Computed values

Q: What does DFT-LDA give for TlScS₂ in P6₃/mmc, No. 194 ((10-10) plane strained biaxially by -2%)?
A: The theoretical band gap is 0.49 eV.
In the lab, unstrained TlScS2 (P63/mmc) shows a band gap of 1.51 eV (optical).

Q: What does PET-OMat-S (machine-learned potential) give for CoAl₂O₄ (cobalt aluminum oxide) in Fd-3m, No. 227 (-3.6% [110] uniaxial strain)?
A: The volume is 9.6 Å³/atom.

Q: What does DFT (PBEsol) give for WTiC in P3m1, No. 156 ((10-10) plane strained biaxially by -1%)?
A: The density of states within about 0.2 eV of the Fermi level is 0.363 states/eV per atom, the mean Fermi velocity is 2.253 10⁵ m/s, the energy relative to the unstrained cell is 3.945 meV/atom and the mean in-plane stress, positive in tension is -4.913 GPa.

Q: What does DFT (PBEsol) give for wurtzite gallium(III) nitride?
A: The theoretical smallest direct gap is 1.666 eV.
Measurements on GaN (P63mc) find a band gap of 3.4 eV (bulk).

Task: estimate the HSE06@PBE result for ilmenite CdSnO3 in R-3 (+2.4% uniaxial strain along [0001], other dimensions held).
Answer: theoretical band gap 2.59 eV
Experimentally, unstrained CdSnO3 (ilmenite, R-3) has a band gap of 3.07 eV.

Task: estimate the PET-MAD-S 1.6+D3(BJ) (machine-learned potential) result for ε-indium(II) selenide in P-6m2, No. 187 (remark: without LO-TO splitting).
Answer: top optical phonon 233 cm-1
Experiment gives InSe (P-6m2) a highest zone-centre phonon of 226 cm⁻¹ (Raman scattering).

Q: What does DFT (PBEsol) give for Hf₂PbCaO₆ in P4/mmm, No. 123 (remark: doubtful)?
A: The mean electron mass is 0.46 m_e.

Task: estimate the DFT (PBE) result for Mo₅Nb in Cmmm, No. 65.
Answer: density of states within about 0.2 eV of the Fermi level 0.525 states/eV per atom

Q: What does PBEsol+SOC give for an atomically thin sheet of BiSnSbTe₄?
A: The electron affinity is 4.76 eV.

Task: estimate the r2SCAN meta-GGA result for ZrHfGe₂O₈ in C2/m, No. 12.
Answer: mean electron mass 1.01 m_e

Task: estimate the DFT (PBEsol) result for Al₄Ga₂NAs₅ in P3m1, No. 156 (lattice fixed to that of Ga₂Al₄NP₅).
Answer: mean distance to the nearest neighbour 2.245 Å and mean distance from the As site to its 4 nearest neighbours 2.346 Å

Q: What does DFT (PBEsol) give for Ni₉PtFe₂ in P4/mmm, No. 123 ((100) plane strained biaxially by +1.5%)?
A: The density of states within about 0.4 eV of the Fermi level is 1.088 states/eV per atom, the spin polarisation near the Fermi level is -51.35 %, the largest spin moment on one atom is 2.819 μB, the energy relative to the unstrained cell is 3.850 meV/atom and the mean in-plane stress, positive in tension is 3.779 GPa.

Q: What does WC give for CuCoTi₂ in P4/mmm, No. 123 (remark: doubtful)?
A: The largest spin moment on one atom is 0.539 μB.

Task: estimate the MACE-MPA-0 (machine-learned potential) result for TiSiO4 in P321.
Answer: volume 19.0 Å³/atom

Task: estimate the DFT (PBE) result for NaLiAl2O4 in Pc (+1% biaxial strain in the (100) plane).
Answer: longest distance from Al to its first shell of neighbours 1.813 Å and strain normal to the (100) plane -0.554 %

Q: What does r2SCAN meta-GGA give for wurtzite magnesium telluride ((0001) plane strained biaxially by -1%)?
A: The energy relative to the unstrained cell is 1.535 meV/atom and the mean in-plane stress, positive in tension is -0.668 GPa.

Task: estimate the DFT (PBEsol) result for TiCr3O6 in R3 (-1% uniaxial strain along [1-100]).
Answer: density of states within about 0.2 eV of the Fermi level 0.375 states/eV per atom, spin polarisation near the Fermi level -99.78 %, largest spin moment on one atom 2.147 μB, energy relative to the unstrained cell 0.478 meV/atom and uniaxial stress, positive in tension -1.532 GPa

Task: estimate the DFT (PBE) result for NbTaCr2N2 in P4mm (remark: doubtful).
Answer: volume 11.2 Å³/atom

Task: estimate the WC result for In2GeSnO7 in Cm (remark: doubtful).
Answer: hole mass (harmonic mean over directions) 2.296 m_e

Task: estimate the DFT (PBEsol) result for CdNa₂Se₂ in Ibam, No. 72 (remark: without LO-TO splitting).
Answer: top optical phonon 201 cm-1

Task: estimate the rev-vdW-DF2 result for Ga2SbCl in P-6m2 (at 1 GPa).
Answer: volume 26.7 Å³/atom

Task: estimate the DFT (PBEsol) result for CdAg₂Sc in Fm-3m, No. 225.
Answer: density of states within about 0.2 eV of the Fermi level 0.630 states/eV per atom and mean Fermi velocity 5.160 10⁵ m/s

Q: What does PET-OMAD-S (machine-learned potential) give for ordered In₀.₅Al₀.₅As in P3m1, No. 156 (uniaxial ε_[0001] = +3.6%, ε⊥ = 0)?
A: The energy relative to the unstrained cell is 11.57 meV/atom and the uniaxial stress, positive in tension is 3.952 GPa.

Task: estimate the AM05 result for NaPb3 in Pm-3m (remark: doubtful).
Answer: mean Fermi velocity 5.961 10⁵ m/s

Task: estimate the DFT (PBEsol) result for Co3Pd in R-3m (-2% biaxial strain in the (0001) plane).
Answer: theoretical band gap 0.00 eV

Q: What does HSE06@PBE give for MgCl2 in P42/mnm (+1% biaxial strain in the (001) plane)?
A: The theoretical band gap is 5.92 eV.
In experiments on unstrained MgCl2 (R-3m), the band gap is 9.2 eV.

Q: What does DFT (PBE) give for GaCuLi₂As₂ in R3m, No. 160 (pressure: 10 GPa)?
A: The density of states within about 0.2 eV of the Fermi level is 0.076 states/eV per atom.

Q: What does DFT (PBE) give for Pt4Ni4GeSi7 in Pm (-2.4% biaxial strain in the (001) plane)?
A: The lattice constant a is 7.797 Å, the lattice constant b is 3.432 Å, the lattice constant c is 8.171 Å, the density is 9.791 g/cm³, the mean distance to the nearest neighbour is 2.346 Å and the shortest distance from Ge to its first shell of neighbours is 2.383 Å.

Task: estimate the HSE06 hybrid DFT result for PbCa₂F₆ in P-3m1, No. 164.
Answer: theoretical smallest direct gap 6.405 eV

Task: estimate the RPBE result for MgZnSi2N4 in Pc.
Answer: hole mass (harmonic mean over directions) 1.172 m_e

Q: What does DFT (PBE) give for Ga2AsBi in P3m1?
A: The lattice constant a is 4.302 Å, the lattice constant c is 7.111 Å, the density is 6.169 g/cm³, the mean distance to the nearest neighbour is 2.582 Å, the shortest distance from Ga to its first shell of neighbours is 2.516 Å and the longest distance from Ga to its first shell of neighbours is 2.785 Å.

Q: What does r2SCAN meta-GGA give for AgHf₃ in Pm-3m, No. 221?
A: The volume is 20.6 Å³/atom.